Relaxed structures from a DFT study of Cd on Si's site in Si3N4 (P31c)

They can include metastable forms and reference structures, such as a clean host or a free molecule. Learned potentials proposed many of the starting structures, and made any amorphous part.

A periodic cell (CdN48Si35, charge +4), relaxed in HSE06 with forces of up to 0.44 eV/Å left:
84
Lattice="3.8763 -6.7139 5.6197 -7.7525 0 5.6197 -3.8763 -6.7139 -5.6197" pbc="T T T"
N -3.905 -6.744 -3.954
N -6.387 -6.641 -2.631
N -2.613 -4.556 -2.599
N -2.638 -8.782 -2.45
N -1.681 -11.179 -1.28
N -5.08 -9.312 -1.258
N -3.949 -6.595 -1.314
N -8.827 -6.368 -1.275
N -1.026 -6.375 -1.33
N -5.645 -4.382 -1.292
N -1.178 -2.621 -1.281
Si -3.726 -8.296 -1.204
Si -5.625 -6.093 -1.193
Si -2.534 -5.571 -1.173
Si -0.792 -10.407 -0.09
Si -0.234 -7.231 -0.086
Si -6.261 -9.62 -0.011
Si -8.036 -7.278 -0.025
Si -5.29 -3.295 0.011
Si -2.309 -2.891 -0.001
N -6.376 -6.764 0.179
N -2.675 -4.576 0.201
N -3.24 -7.353 0.386
N -3.907 -6.808 1.365
N -5.623 -9.063 1.512
N -8.822 -6.987 1.511
N -5.019 -4.108 1.524
N -1.761 -2.309 1.542
N -1.143 -10.803 1.574
Si -5.603 -7.361 1.6
N -0.758 -7.031 1.557
Si -3.541 -5.005 1.618
Si -1.678 -0.583 1.635
Si 0.308 -11.795 1.721
Si -10.315 -7.846 1.679
N -3.97 -11.202 2.417
N -7.732 -4.468 2.439
N 0.021 -4.364 2.539
Si -4.173 -12.882 2.787
Si -2.418 -10.639 2.767
Si -5.303 -10.173 2.786
Si -7.968 -6.143 2.756
Si -6.168 -3.826 2.812
Si -9.036 -3.438 2.805
Si -1.38 -3.416 2.811
Cd -0.186 -8.849 2.902
Si -0.221 -6.003 2.85
Si 1.595 -3.759 2.861
N -6.569 -11.321 3.01
N -6.326 -6.683 2.979
N 1.376 -6.708 3.008
N -2.592 -4.657 2.988
N -6.576 -2.149 3.037
N -2.53 -8.946 3.161
N -5.056 -9.348 4.315
N -3.885 -6.74 4.331
N -1.025 -6.39 4.343
N -5.582 -4.41 4.34
Si -6.496 -12.332 4.395
Si 2.22 -6.212 4.435
Si -5.503 -6.133 4.399
Si -2.578 -5.616 4.433
Si -3.587 -8.429 4.455
Si -7.445 -1.726 4.481
N -0.039 -8.962 5.205
N -7.812 -8.919 5.256
N -3.937 -2.241 5.289
Si -6.187 -9.495 5.582
Si -0.256 -7.245 5.633
Si -5.268 -3.29 5.633
N -6.843 -11.201 5.748
N -6.314 -6.802 5.764
N 1.394 -6.765 5.823
N -2.731 -4.593 5.801
N -2.673 -8.843 5.851
N -6.547 -2.136 5.889
N -1.062 -7.058 7.147
N -5.658 -9.021 7.176
Si -5.521 -7.259 7.227
N -3.904 -6.719 7.233
Si -3.609 -5.015 7.234
N -5.068 -4.081 7.176
Si -2.596 -7.848 7.273
N -3.905 -6.747 10.075

A periodic cell (CdN48Si35, charge +4), relaxed in DD-RSH-CAM with forces of up to 0.27 eV/Å left:
84
Lattice="3.8763 -6.7139 5.6197 -7.7525 0 5.6197 -3.8763 -6.7139 -5.6197" pbc="T T T"
N -3.905 -6.747 -3.958
N -6.382 -6.623 -2.64
N -2.606 -4.567 -2.605
N -2.654 -8.785 -2.46
N -1.67 -11.177 -1.28
N -5.091 -9.308 -1.264
N -3.956 -6.595 -1.313
N -8.829 -6.372 -1.275
N -1.026 -6.385 -1.325
N -5.643 -4.379 -1.281
N -1.182 -2.62 -1.277
Si -3.739 -8.294 -1.217
Si -5.628 -6.088 -1.194
Si -2.535 -5.577 -1.174
Si -0.787 -10.407 -0.084
Si -0.223 -7.234 -0.084
Si -6.265 -9.62 -0.008
Si -8.038 -7.279 -0.023
Si -5.288 -3.291 0.02
Si -2.314 -2.894 0.001
N -6.379 -6.772 0.168
N -2.682 -4.577 0.193
N -3.264 -7.336 0.37
N -3.923 -6.797 1.346
N -5.623 -9.062 1.512
N -8.822 -6.986 1.512
N -5.022 -4.101 1.533
N -1.758 -2.313 1.541
N -1.14 -10.807 1.578
Si -5.607 -7.358 1.593
N -0.74 -7.029 1.56
Si -3.547 -5.005 1.608
Si -1.677 -0.585 1.632
Si 0.307 -11.799 1.719
Si -10.316 -7.844 1.674
N -3.967 -11.197 2.436
N -7.735 -4.471 2.46
N 0.02 -4.368 2.564
Si -4.171 -12.877 2.79
Si -2.412 -10.647 2.777
Si -5.306 -10.174 2.785
Si -7.969 -6.146 2.761
Si -6.173 -3.822 2.818
Si -9.036 -3.439 2.811
Si -1.383 -3.421 2.811
Cd -0.183 -8.849 2.905
Si -0.212 -6.007 2.857
Si 1.594 -3.76 2.865
N -6.563 -11.331 3.006
N -6.324 -6.677 2.972
N 1.385 -6.7 3.004
N -2.588 -4.668 2.976
N -6.586 -2.147 3.031
N -2.531 -8.959 3.173
N -5.054 -9.347 4.314
N -3.884 -6.74 4.325
N -1.022 -6.389 4.344
N -5.581 -4.413 4.341
Si -6.497 -12.334 4.394
Si 2.224 -6.209 4.431
Si -5.501 -6.137 4.395
Si -2.577 -5.618 4.425
Si -3.586 -8.427 4.459
Si -7.447 -1.726 4.476
N -0.04 -8.958 5.221
N -7.805 -8.921 5.273
N -3.939 -2.242 5.306
Si -6.181 -9.496 5.583
Si -0.253 -7.242 5.635
Si -5.27 -3.289 5.632
N -6.848 -11.198 5.746
N -2.667 -8.834 5.847
N -6.305 -6.814 5.757
N 1.4 -6.774 5.816
N -2.743 -4.591 5.79
N -6.542 -2.128 5.881
N -1.059 -7.053 7.149
N -5.657 -9.023 7.178
Si -5.515 -7.259 7.225
N -3.899 -6.716 7.23
Si -3.61 -5.011 7.231
N -5.071 -4.077 7.176
Si -2.593 -7.847 7.271
N -3.904 -6.748 10.073

A periodic cell (CdN48Si35, net moment 2 μB), relaxed in HSE06 with forces of up to 0.12 eV/Å left:
84
Lattice="3.8763 -6.7139 5.6197 -7.7525 0 5.6197 -3.8763 -6.7139 -5.6197" pbc="T T T"
N -3.88 -6.728 -3.936
N -2.633 -8.832 -2.621
N -6.322 -6.701 -2.582
N -2.622 -4.625 -2.578
N -1.583 -11.15 -1.311
N -5.075 -9.304 -1.306
N -8.798 -6.416 -1.292
N -1.037 -6.405 -1.286
N -1.175 -2.61 -1.277
Si -3.581 -8.45 -1.246
N -5.515 -4.488 -1.217
Si -5.509 -6.187 -1.13
Si -2.554 -5.59 -1.129
N -3.858 -6.757 -1.049
Si -1.29 -10.078 -0.002
Si -6.199 -9.604 -0.013
Si -8.026 -7.287 -0.023
Si -0.141 -7.211 -0.023
Si -5.27 -3.22 -0.044
Si -2.334 -2.86 -0.017
N -2.711 -9.103 0.065
N -6.394 -6.783 0.204
N -2.704 -4.543 0.219
N -0.769 -6.797 1.448
N -5.571 -9.04 1.529
N -8.807 -6.997 1.508
N -5.047 -3.925 1.542
N -1.697 -2.309 1.518
N -1.163 -10.853 1.557
Si -10.313 -7.837 1.619
Si -5.645 -7.314 1.647
Si -3.624 -4.857 1.648
Si -1.639 -0.577 1.64
Si 0.315 -11.741 1.662
Cd -2.505 -7.816 1.731
N -4.134 -6.499 1.652
N -3.871 -11.209 2.512
N -7.764 -4.454 2.495
N 0.047 -4.409 2.572
Si -4.096 -12.885 2.809
Si -5.21 -10.161 2.825
Si -8.025 -6.134 2.801
Si -0.136 -6.106 2.804
Si -6.202 -3.781 2.803
Si 1.629 -3.81 2.818
Si -9.119 -3.433 2.816
Si -1.344 -3.434 2.788
Si -2.284 -10.61 2.89
N -6.497 -11.317 3.014
N -6.41 -6.715 3.038
N 1.486 -6.665 3.022
N -2.625 -4.579 3.009
N -6.558 -2.112 3.064
N -2.559 -9.04 3.344
N -3.852 -6.732 4.315
N -0.991 -6.371 4.322
N -5.564 -4.408 4.31
Si -6.439 -12.297 4.446
N -5.086 -9.33 4.355
Si 2.284 -6.152 4.446
Si -5.482 -6.139 4.387
Si -2.533 -5.595 4.41
Si -3.579 -8.471 4.51
Si -7.45 -1.706 4.47
N -7.789 -8.93 5.333
N -0.02 -8.922 5.272
N -3.898 -2.254 5.299
Si -6.214 -9.587 5.636
Si -0.218 -7.243 5.602
Si -5.236 -3.297 5.604
N -6.581 -11.283 5.835
N -6.22 -6.783 5.766
N 1.433 -6.733 5.828
N -2.672 -4.585 5.806
N -6.509 -2.133 5.837
N -2.688 -8.825 5.922
N -1.014 -7.021 7.147
N -5.021 -4.1 7.135
N -5.587 -9.025 7.165
Si -5.487 -7.29 7.246
N -3.856 -6.707 7.245
Si -3.548 -5.014 7.245
Si -2.546 -7.826 7.298
N -3.853 -6.724 10.105
